Calculated properties

When In<sub>2</sub>ScAlN<sub>4</sub> (space group R3m, No. 160) (-0.5% biaxial strain in the (0001) plane) is calculated with GGA-PBEsol, the lattice constant a is 3.147 Å, the lattice constant c is 31.00 Å, the density is 6.698 g/cm³, the mean distance to the nearest neighbour is 2.204 Å, the shortest distance from Al to its first shell of neighbours is 2.118 Å and the longest distance from Al to its first shell of neighbours is 2.138 Å.
We ran GGA-PBEsol on VNbO<sub>4</sub> (space group Cmmm, No. 65) (at 4 GPa) and found that its lattice constant a is 6.535 Å, its lattice constant b is 6.621 Å, its lattice constant c is 2.937 Å, its density is 5.432 g/cm³, its mean distance to the nearest neighbour is 1.957 Å and its shortest distance from V to its first shell of neighbours is 1.951 Å.
We ran PBE+D3(BJ) on SnMoS<sub>4</sub> (space group P-6m2, No. 187) (+0.75% biaxial strain in the (0001) plane) and found that its lattice constant a is 3.392 Å, its lattice constant c is 11.85 Å, its density is 4.820 g/cm³, its mean distance to the nearest neighbour is 2.508 Å, its shortest distance from Mo to its first shell of neighbours is 2.462 Å and its longest distance from Mo to its first shell of neighbours is 2.462 Å.
We ran GGA-PBE on Co<sub>3</sub>NiSi<sub>8</sub> (space group C2/m, No. 12) (+1.6% biaxial strain in the (100) plane) and found that its lattice constant a is 12.47 Å, its lattice constant b is 3.855 Å, its lattice constant c is 6.675 Å, its density is 4.841 g/cm³, its mean distance to the nearest neighbour is 2.319 Å and its shortest distance from Co to its first shell of neighbours is 2.303 Å.
When Hf2CN (space group Pmmn) (-1.6% biaxial strain in the (100) plane) is calculated with GGA-PBE, the lattice constant a is 3.288 Å, the lattice constant b is 4.521 Å, the lattice constant c is 6.424 Å, the density is 13.32 g/cm³, the mean distance to the nearest neighbour is 2.260 Å and the shortest distance from N to its first shell of neighbours is 2.261 Å.
We ran GGA-PBE on In2AsSb (space group R-3m) and found that its lattice constant a is 4.123 Å, its lattice constant c is 21.51 Å, its density is 6.707 g/cm³ and its mean distance to the nearest neighbour is 2.927 Å.
When B13Ge2 (space group R-3m) is calculated with r²SCAN, the lattice constant a is 6.291 Å, the lattice constant c is 12.24 Å, the density is 3.394 g/cm³ and the mean distance to the nearest neighbour is 1.798 Å.
When Tl<sub>3</sub>ClBr<sub>2</sub> (space group P-6m2, No. 187) (+2.4% biaxial strain in the (0001) plane) is calculated with GGA-PBE, the lattice constant a is 4.696 Å, the lattice constant c is 12.03 Å, the density is 5.845 g/cm³, the mean distance to the nearest neighbour is 3.354 Å, the shortest distance from Cl to its first shell of neighbours is 3.308 Å and the longest distance from Cl to its first shell of neighbours is 3.308 Å.
When fluorite-type nickel disilicide (at 4 GPa) is calculated with GGA-PBE, the lattice constant a is 5.405 Å, the density is 4.833 g/cm³, the mean distance to the nearest neighbour is 2.340 Å, the shortest distance from Ni to its first shell of neighbours is 2.340 Å, the longest distance from Ni to its first shell of neighbours is 2.340 Å and the change in volume is -2.504 %. Measurements on NiSi2 (C1, Fm-3m) at ambient pressure find a = 5.4 Å and a density of 4.859 g/cm³ (X-ray).
We ran GGA-PBEsol on YTiGe (space group P4/nmm) (+1.2% biaxial strain in the (001) plane) and found that its lattice constant a is 4.059 Å, its lattice constant c is 7.525 Å, its density is 5.608 g/cm³, its mean distance to the nearest neighbour is 2.811 Å, its shortest distance from Ge to its first shell of neighbours is 2.732 Å and its longest distance from Ge to its first shell of neighbours is 3.114 Å. In the lab, unstrained YTiGe (P4/nmm) shows a = 4.034, c = 7.6 Å (powder X-ray diffraction).
We ran GGA-PBE on Tb<sub>5</sub>Fe<sub>19</sub>B<sub>6</sub> (space group P6/mmm, No. 191) and found that its lattice constant a is 5.058 Å and its lattice constant c is 17.12 Å.
We ran GGA-PBEsol on InGaSe<sub>2</sub> (space group I222, No. 23) (-0.5% uniaxial strain along [010]) and found that its lattice constant a is 6.484 Å, its lattice constant b is 7.699 Å, its lattice constant c is 7.808 Å, its density is 5.837 g/cm³, its mean distance to the nearest neighbour is 2.658 Å and its shortest distance from Ga to its first shell of neighbours is 2.443 Å.
When Li<sub>2</sub>Co<sub>3</sub>F<sub>8</sub> (space group R-3m, No. 166) (at 2 GPa) is calculated with rev-vdW-DF2, the lattice constant a is 5.798 Å, the lattice constant c is 14.80 Å, the density is 3.962 g/cm³, the mean distance to the nearest neighbour is 1.993 Å, the shortest distance from Co to its first shell of neighbours is 2.024 Å and the longest distance from Co to its first shell of neighbours is 2.026 Å.
We ran GGA-PBEsol on YCuOS (space group Pmm2) (+0.8% biaxial strain in the (001) plane) and found that its lattice constant a is 3.849 Å, its lattice constant b is 4.267 Å, its lattice constant c is 4.069 Å, its density is 4.982 g/cm³, its mean distance to the nearest neighbour is 2.169 Å and its shortest distance from S to its first shell of neighbours is 2.336 Å.
We ran GGA-PBE on cubic RbPbBr3 (space group Pm-3m) (at 2 GPa) and found that its lattice constant a is 5.813 Å, its density is 4.501 g/cm³, its mean distance to the nearest neighbour is 3.147 Å, its shortest distance from Rb to its first shell of neighbours is 4.110 Å, its longest distance from Rb to its first shell of neighbours is 4.110 Å and its change in volume is -8.348 %.
When Cu<sub>2</sub>NiO<sub>3</sub> (space group P4<sub>2</sub>/mmc, No. 131) (+2.4% uniaxial strain along [110]) is calculated with GGA-PBE, the lattice constant a is 2.915 Å, the lattice constant c is 15.43 Å, the density is 5.928 g/cm³, the mean distance to the nearest neighbour is 1.931 Å, the shortest distance from Ni to its first shell of neighbours is 1.903 Å and the longest distance from Ni to its first shell of neighbours is 1.903 Å.
We ran r2SCAN+D3(BJ) on W<sub>4</sub>Se<sub>7</sub>Te (space group Pm, No. 6) (-0.8% biaxial strain in the (001) plane) and found that its lattice constant a is 5.712 Å, its lattice constant b is 3.301 Å, its lattice constant c is 13.31 Å, its density is 9.364 g/cm³, its mean distance to the nearest neighbour is 2.541 Å and its shortest distance from Te to its first shell of neighbours is 2.700 Å.
We ran PBE+D3(BJ) on Hf<sub>5</sub>S<sub>2</sub>Se<sub>8</sub> (space group P-3m1, No. 164) (+1.5% biaxial strain in the (0001) plane) and found that its lattice constant a is 3.749 Å, its lattice constant c is 29.89 Å, its density is 7.250 g/cm³, its mean distance to the nearest neighbour is 2.643 Å, its shortest distance from S to its first shell of neighbours is 2.554 Å and its longest distance from S to its first shell of neighbours is 2.554 Å.
When Sb<sub>4</sub>Se<sub>2</sub>STe<sub>3</sub> (space group Cm, No. 8) (+4.5% biaxial strain in the (010) plane) is calculated with GGA-PBEsol, the lattice constant a is 19.14 Å, the lattice constant b is 4.094 Å, the lattice constant c is 7.748 Å, the density is 5.859 g/cm³, the mean distance to the nearest neighbour is 2.733 Å and the shortest distance from S to its first shell of neighbours is 2.567 Å.
We ran GGA-PBE on L10 PtZn (at 9 GPa) and found that its lattice constant a is 2.838 Å, its lattice constant c is 3.467 Å, its density is 15.48 g/cm³, its mean distance to the nearest neighbour is 2.652 Å, its shortest distance from Zn to its first shell of neighbours is 2.652 Å and its longest distance from Zn to its first shell of neighbours is 2.838 Å. In experiments on PtZn (P4/mmm) at ambient pressure, a = 2.864, c = 3.51 Å (diffraction).
We ran GGA-PBE on In<sub>4</sub>Ga<sub>4</sub>Se<sub>6</sub>TeS (space group Amm2, No. 38) (+2% uniaxial strain along [010]) and found that its lattice constant a is 6.416 Å, its lattice constant b is 11.84 Å, its lattice constant c is 11.54 Å, its density is 5.197 g/cm³, its mean distance to the nearest neighbour is 2.630 Å and its shortest distance from S to its first shell of neighbours is 2.330 Å.
When Sm-type elemental lithium (+2% uniaxial strain along [0001]) is calculated with GGA-PBEsol, the lattice constant a is 3.026 Å, the lattice constant c is 23.05 Å, the density is 0.567 g/cm³, the mean distance to the nearest neighbour is 3.026 Å, the shortest distance from Li to its first shell of neighbours is 3.026 Å and the longest distance from Li to its first shell of neighbours is 3.101 Å. Experimentally, unstrained Li (9-layer polytype, R-3m) has a = 3.101, c = 22.765 Å (polycrystal, 20 K, neutron powder diffraction by Berliner et al.). Experimentally, unstrained Li (Im-3m) has a density of 0.534 g/cm³ (specific gravity).
We ran r²SCAN on WGe2SiO8 (space group Imm2) (at 4 GPa) and found that its lattice constant a is 6.112 Å, its lattice constant b is 6.234 Å, its lattice constant c is 5.923 Å, its density is 7.140 g/cm³, its mean distance to the nearest neighbour is 1.829 Å and its mean distance from the W site to its 6 nearest neighbours is 1.974 Å.
We ran GGA-PBEsol on SnGe<sub>4</sub>SSe<sub>4</sub> (space group C2/m, No. 12) and found that its lattice constant a is 13.11 Å, its lattice constant b is 3.952 Å, its lattice constant c is 9.710 Å, its density is 5.742 g/cm³, its mean distance to the nearest neighbour is 2.733 Å and its β of the conventional cell is 119.5 °.
We ran GGA-PBE on Ge<sub>2</sub>SiC (space group P3m1, No. 156) and found that its lattice constant a is 3.588 Å, its lattice constant c is 6.072 Å, its density is 4.547 g/cm³, its mean distance to the nearest neighbour is 2.128 Å, its shortest distance from Si to its first shell of neighbours is 2.306 Å and its longest distance from Si to its first shell of neighbours is 2.430 Å.
We ran r²SCAN on LuRu<sub>3</sub>B<sub>2</sub> (space group P6/mmm, No. 191) (-1.5% biaxial strain in the (0001) plane) and found that its lattice constant a is 5.364 Å, its lattice constant c is 3.041 Å, its density is 10.95 g/cm³, its mean distance to the nearest neighbour is 2.315 Å, its shortest distance from Lu to its first shell of neighbours is 3.041 Å and its longest distance from Lu to its first shell of neighbours is 3.097 Å. In the lab, unstrained LuRu3B2 (hexagonal CeCo3B2 type, P6/mmm) shows a = 5.439 Å.
When MnFePtNi5 (space group Pmmm) is calculated with GGA-PBE, the lattice constant a is 3.610 Å, the lattice constant b is 5.134 Å, the lattice constant c is 5.158 Å, the density is 10.41 g/cm³ and the mean distance to the nearest neighbour is 2.513 Å.
When GdScO3 (space group Pnma) (-1.5% uniaxial strain along [100]) is calculated with GGA-PBE, the lattice constant a is 5.697 Å, the lattice constant b is 8.069 Å, the lattice constant c is 5.541 Å, the density is 6.525 g/cm³, the mean distance to the nearest neighbour is 2.141 Å and the shortest distance from Sc to its first shell of neighbours is 2.094 Å. Measurements on GdScO3 (Pnma) find a = 5.745, b = 7.929, c = 5.481 Å (diffraction, on the paper's own axes). Measurements on unstrained GdScO3 (perovskite, Pnma) find a density of 6.638 g/cm³ (from unit-cell volume).
We ran r²SCAN on Si<sub>2</sub>GeO<sub>6</sub> (space group C222, No. 21) (+2% biaxial strain in the (001) plane) and found that its lattice constant a is 5.222 Å, its lattice constant b is 9.205 Å, its lattice constant c is 5.515 Å, its density is 2.817 g/cm³, its mean distance to the nearest neighbour is 1.628 Å and its shortest distance from Ge to its first shell of neighbours is 1.732 Å.
When DyCeFe<sub>2</sub>Si<sub>2</sub> (space group P4mm, No. 99) (+0.5% biaxial strain in the (001) plane) is calculated with GGA-PBEsol, the lattice constant a is 4.016 Å, the lattice constant c is 6.419 Å, the density is 7.548 g/cm³, the mean distance to the nearest neighbour is 2.493 Å, the shortest distance from Si to its first shell of neighbours is 2.309 Å and the longest distance from Si to its first shell of neighbours is 2.325 Å.
When Hf<sub>5</sub>N<sub>5</sub>O<sub>2</sub> (space group C2/m, No. 12) is calculated with GGA-PBEsol, the lattice constant a is 10.31 Å, the lattice constant b is 3.042 Å, the lattice constant c is 9.016 Å, the density is 12.13 g/cm³, the mean distance to the nearest neighbour is 2.152 Å and the β of the conventional cell is 105.7 °.
When La<sub>2</sub>TiCrO<sub>7</sub> (space group Cmc2<sub>1</sub>, No. 36) is calculated with PBE+U, the lattice constant a is 3.987 Å, the lattice constant b is 25.35 Å and the lattice constant c is 5.501 Å.